Simulation summary

According to DFT-r2SCAN, Cs₂LiGaF₆ (cesium lithium gallium fluoride) in P3̄m1 has a volume per atom of 17 Å^3/atom. When it is measured, the volume is 17.20 Å³/atom (diffraction).

According to DFT-HSE06, the 1s core orbital of oxygen in HKNO₂P in R3̄ has a binding energy relative to the valence band maximum of 527.42 eV.

According to r2SCAN with spin–orbit coupling, Cu₂C₃N₃H₃I₂ in Cmc2₁ (remark: The undoped crystal's own electrons and holes change the coefficient by 10 μV/K or more up to 10¹⁹ per cm³ at 900 K, and the second set's often at heavier doping and lower temperature too. Those values hang on the gap, and on giving electrons and holes the same relaxation time. r2SCAN usually makes a gap too narrow. HSE06 gives these bands a gap of 2.00 eV) has an intrinsic carrier concentration at 600 K of 2.7e+16 cm⁻³ and an intrinsic carrier concentration at 900 K of 1.5e+18 cm⁻³.

According to DFT-r2SCAN, LiZrSe₂ (lithium zirconium selenide) in P3̄m1 has a Li root mean square displacement (1D RMSD) at 298 K of 0.157 Å, a Zr root mean square displacement (1D RMSD) at 298 K of 0.118 Å and a Se root mean square displacement (1D RMSD) at 298 K of 0.095 Å.

At the DFT-r2SCAN level, Rb₂CO₃ (dirubidium carbonate) in P2₁/c shows an average phonon frequency of the Rb atoms of 84 cm^-1, an average phonon frequency of the C atoms of 982 cm^-1 and an average phonon frequency of the O atoms of 446 cm^-1.

At the HSE06 with spin–orbit coupling level, n-type carriers in RbPt₂S₃ (rubidium platinum sulfide) in R3̄m shows a peak τ-scaled power factor σS²/τ at 300 K of 12 ×10¹⁰ W/(m K² s), a peak τ-scaled power factor σS²/τ at 600 K of 29 ×10¹⁰ W/(m K² s) and a peak τ-scaled power factor σS²/τ at 900 K of 42 ×10¹⁰ W/(m K² s).

According to DFT-PBEsol, Ca₄Pd₄Si₃ (calcium palladium silicide) in C2/c has an RMS Fermi speed of 0.35 ×10⁶ m/s, a ħω_ln of 16 meV, an α²F(ω)/ω-weighted RMS phonon energy of 20 meV, a λ⟨ω²⟩ of 150 meV², an energy below which phonons contribute 50% of the EPC constant λ of 14 meV and a phonon cutoff energy of 44 meV.

At the r2SCAN+U level, FMnO in P4₁2₁2 (at 600 K) shows a phonon thermal conductivity (κ_ph) of 5.5 W/(m·K), an isotopically pure lattice thermal conductivity of 5.5 W/(m·K), a lattice thermal conductivity of a polycrystal with 100 nm grains of 4.7 W/(m·K), a thermal diffusivity α (lattice only) of 1.5 mm²/s, a C_V per unit volume of 3.61 MJ/(m³ K) and an anharmonic phonon linewidth as a percentage of phonon frequency (weighted by heat capacity) of 3.7.